Computed values

We ran PET-OMAD-S+D3(BJ) (machine-learned potential) on wurtzite indium antimonide (-1% (0001) biaxial strain) and found that its mean atomic volume is 32.9 Å³/atom. In experiments on unstrained InSb (F-43m), the volume is 34.12 Å³/atom (diffraction).
We ran DFT (LDA) on Ni2CuSn (space group F-43m, no. 216) (1.5 GPa) and found that its mean atomic volume is 12.4 Å³/atom. Experimentally, Ni2CuSn (Fm-3m) at ambient pressure has a volume of 13.05 Å³/atom (diffraction).
When SnSi2C3 (space group P3m1, no. 156) is calculated with r2SCAN+rVV10, the mean atomic volume is 12.6 Å³/atom.
When BeCdSi2P4 (space group I-4, no. 82) (16 GPa) is calculated with DFT-PBE, the mean atomic volume is 16.6 Å³/atom.
We ran MACE-MPA-0+D3(BJ) (machine-learned potential) on YSc4In2N7 (space group Cm, no. 8) and found that its mean atomic volume is 12.1 Å³/atom.
We ran DFT-PBE on Hf2FeNi3 (space group P63/mmc) and found that its mean atomic volume is 13.7 Å³/atom.
We ran DFT-PBE on CsLiTa2O6 (space group Pmm2) and found that its mean atomic volume is 19.4 Å³/atom.
We ran DFT (r2SCAN) on Ge3Si3N8 (space group Imm2, no. 44) and found that its mean atomic volume is 9.1 Å³/atom.
When TiReSe4 (space group P-6m2, no. 187) is calculated with PBE+D3(BJ), the mean atomic volume is 20.2 Å³/atom.
When Ir2Se3Te (space group P3m1) is calculated with DFT (LDA), the mean atomic volume is 20.8 Å³/atom.
We ran MACE-MPA-0 (machine-learned potential) on GeSi2 (space group P3m1, no. 156) and found that its mean atomic volume is 21.5 Å³/atom.
When Ba2BiTaO6 (space group Pmm2, no. 25) (ε_[001] = +3%, uniaxial) is calculated with PET-MAD-S 1.6 (machine-learned potential), the mean atomic volume is 17.7 Å³/atom.